Experiment gives InKBr4 (Pnna) a volume of 35.49 Å³/atom (diffraction). r²SCAN+rVV10 predicts that InKBr4 in #40 has an average volume per atom of 36.3 Å3/atom.
PBEsol predicts that GaPdLi2 in #216 has a resistivity ρ at 300 K of 8.4 μΩ·cm.
HSE06 gives Sn2CdSrO6 in #146 a ΔEf of -1.84 eV per atom.
r2SCAN gives RbPt2 in Fd-3m a width of the photon-energy range with indefinite permittivity of 0.00 eV, a C* (CIE L*C*h) of 4, a L* value of 83, a red–green coordinate a* of -3, a yellowness (b*) of 2 and a lowest plasma energy Ep over electric-field directions of 4.80 eV.
r2SCAN predicts that CoLiP in #129 (remark: the magnetic order is undecided) has a largest local moment of 0.46 Bohr magnetons, a net magnetization of 0.13 T, an absolute spin polarisation at the Fermi level of 45 % and an energy advantage of parallel spin alignment over the best alternative arrangement of 0.4 meV per magnetic atom.
r²SCAN+rVV10 gives Ag2InRhF8 in P-1 a calculated density of 5.98 g/cm³ and a cohesive energy of 3.77 eV per atom.
r²SCAN+rVV10 predicts that GaAl2AsS3 in Cm has an average volume per atom of 22.1 Å3/atom.
r2SCAN gives SnPdLi2 in #225 a net magnetization of 0.00 μB per atom.
the Bethe-Salpeter equation (on r²SCAN's bands) gives CaSiHF7 in Cm (gap: G0W0) a BSE binding energy of the lowest singlet exciton of 1.680 eV, an energy of the first bright exciton relative to the lowest singlet exciton of 447 meV, an energy spacing from the lowest singlet exciton (S1) to the first nondark one of 170 meV and an exciton singlet–triplet splitting of 115.7 meV.
Measurements on MgBe2N2 (P-3m1) find a volume of 7.70 Å³/atom (diffraction). PBEsol, at 300 K with vibrations gives MgBe2N2 in P-3m1 a PBEsol volume at room temperature including vibrational effects of 7.71 Å3/atom.
r2SCAN predicts that Au2Lu in #139 has a smallest principal value of the phonon-limited resistivity tensor at room temperature of 7.20 μΩ·cm.
r2SCAN predicts that Be3Pt2Mg3 in #166 has an average volume per atom of 14.4 Å3/atom.